## hexagonal PbMnO3 (lead manganite) (space group P63mc, #186)
r2SCAN+U results
calculated least direct gap: 1.89 eV

## orthorhombic AsCd2Sb (space group P212121, #19)
HSE06 results
calculated least direct gap: 0.65 eV

## triclinic GeO5W (space group P-1, #2)
r2SCANh results
calculated least direct gap: 4.21 eV
calculated band gap with spin-orbit coupling: 4.05 eV
density: 7.70 g/cm³
energy above competing phases: 73 meV/atom

## hcp xenon
HSE06 results
calculated least direct gap: 7.40 eV
calculated band gap with spin-orbit coupling: 6.93 eV
experiment: Xe (Fm-3m): band gap = 9.28 eV (experimental value quoted from Haensel et al.); Xe (fcc, Fm-3m): band gap = 9.3 eV